First-principles data

Within r2SCAN+rVV10, CsNaPtP2 (Cmcm) (remark: without LO-TO splitting) is found to have an ω_max(Γ) of 512 cm⁻¹.

Within r2SCAN+rVV10, SnGeS₃ (Cc, #9) is found to have a static ε_r of 11.

BaPdHfS3 (Cmcm) was studied in DFT-r2SCAN, where its ion-clamped dielectric constant equals 10.07, its lowest optic-mode frequency ω_opt,min equals -76 cm⁻¹, its top of the phonon spectrum at Γ with the LO–TO correction applied equals 326 cm⁻¹, its maximum refractive index n over all polarization directions equals 3.41 and its average Born effective charge of Pd equals -1.78 e.

Within a calculation of effective masses (r2SCAN on HSE06+D3's structure, without spin-orbit coupling), HgIn₂Se₄ (mercury indium selenide) (C2/m, #12) is found to have an average effective mass of holes of 0.59 m₀, an electron density-of-states effective mass of 0.10 m₀, a m*_e along the lightest axis of 0.09 m₀, a m*_e along the heaviest axis of 0.12 m₀, a CB to CB+1 separation ΔE at the CBM k-point of 0.78 eV and a DOS effective mass m_d* for holes of 1.75 m₀.

ordered Ba₀.₇₅Ca₀.₂₅La₂Se₄ (P4̄, #81) was studied in DFT-HSE06, where its calculated energy gap equals 2.6 eV.

Within Boltzmann equation in r2SCAN+U, O3-type sodium cobalt oxide is found to have a Tr(κ_L)/3 at 300 K from DFT (r2SCAN) and the Boltzmann transport equation of 40.67 W/mK. In the lab, it shows a thermal conductivity of 37 W/(m K) (in the basal plane, 300 K).

pyrochlore yttrium dititanate was studied in r2SCAN with independent particles and HSE06's gap, at 589 nm, where its birefringence Δn at 589 nm for a photon energy below the direct gap equals 0.000 and its refractive index at 589 nm (for photon energies below the direct gap) equals 2.25.

Within linear response in PBEsol, CuBa₂S₂Br₂ (I4/mmm, #139) is found to have a λ of 0.30.

Within a calculation of effective masses (r2SCAN on HSE06's structure, without spin-orbit coupling), chalcopyrite BeGeN₂ is found to have an average effective mass of holes of 0.84 m₀, an electron density-of-states effective mass of 0.64 m₀, a m*_e along the lightest axis of 0.32 m₀, a m*_e along the heaviest axis of 0.42 m₀, a CB to CB+1 separation ΔE at the CBM k-point of 0.00 eV and a DOS effective mass m_d* for holes of 2.22 m₀.

Within DFT-r2SCAN, Mg₂Ac (P6₃/mmc, #194) is found to have a magnetic moment per atom of 0.0 Bohr magnetons per atom.

Within r2SCAN+rVV10, NbO₂Br (niobium dioxide bromide) (Cm, #8) is found to have a density ρ of 4.20 g/cm3 and an atomisation energy per atom of 5.68 eV atom⁻¹.

Bi₂PbPo₄ (R3̄m, #166) was studied in r2SCAN+rVV10, where its cell volume per atom equals 36 Å^3/atom.